- Hg4CdTeSe4 (space group I-4m2, #119): HSE06 calculated bandgap 0.0 eV
- BiGaTeO6 (space group P-31c, #163): G0W0 with spin-orbit coupling calculated bandgap 3.7 eV; vs measured: BiGaTeO6 (P312): band gap = 3.49 eV (298 K, UV-vis diffuse reflectance)
- Ge(TeO3)2 (space group P2_1/c, #14): HSE06 with spin-orbit coupling calculated bandgap 5.3 eV
- HoPt2Si (space group Pnma, #62): r2SCAN (remark: 4f levels left out) calculated bandgap 0.0 eV
- Mg3TeSe2 (space group Cc, #9): r²SCAN+rVV10 calculated bandgap 3.0 eV
- MgBeS2 (space group Pna2_1, #33): HSE06 calculated bandgap 5.1 eV
- Zn2PN3 (space group Cmc2_1, #36): HSE06 calculated bandgap 4.2 eV; vs measured: band gap = 3.8 eV (powder, 295 K, diffuse reflectance)
- ordered Sn0.25Si0.75O2 (space group P3_221, #154): HSE06 calculated bandgap 5.6 eV
- BaSiO3 (space group C2/c): HSE06 calculated bandgap 6.3 eV
- LiCu5I6 (space group P3m1, #156): HSE06 calculated bandgap 3.1 eV
- SrCaMgAs2 (space group Cmc2_1, #36): r²SCAN+rVV10 calculated bandgap 1.3 eV
- RbCuBr2 (space group Cmcm, #63): HSE06 calculated bandgap 3.1 eV
- ordered AlSb0.25As0.75 (space group P-43m, #215): DD-r²SCANH with spin-orbit coupling calculated bandgap 1.4 eV
- RbIn3O5 (space group Pnma, #62): HSE06 calculated bandgap 3.0 eV
- CdAlSbS (space group I212121): HSE06 calculated bandgap 1.2 eV
- 2H-AlN: HSE06 calculated bandgap 5.6 eV; vs measured: band gap = 6.2 eV (adamantine, 300 K)
- Sc2GeTe (space group R-3m, #166): HSE06 calculated bandgap 0.0 eV
- ZnIn2GeAs4 (space group I-42m, #121): HSE06 calculated bandgap 0.7 eV
- ZnCN2 (space group R-3m, #166): r²SCAN+rVV10 calculated bandgap 2.5 eV; vs measured: ZnCN2 (I-42d): band gap = 4.32 eV (indirect gap)
- perovskite GdGaO3: HSE06 calculated bandgap 5.7 eV
- Sn2Sb2Te4S (space group P-3m1, #164): r²SCAN+rVV10 calculated bandgap 0.2 eV
- SnS2 (space group R-3m, #166): DD-r²SCANH with spin-orbit coupling calculated bandgap 2.6 eV; vs measured: SnS2 (P-3m1): band gap = 2.21 eV (single crystal, grown by chemical vapor transport)
- K4BeAs2 (space group R-3m, #166): HSE06 calculated bandgap 1.6 eV
- MgSc2S3 (space group Immm): r2SCAN calculated bandgap 0.0 eV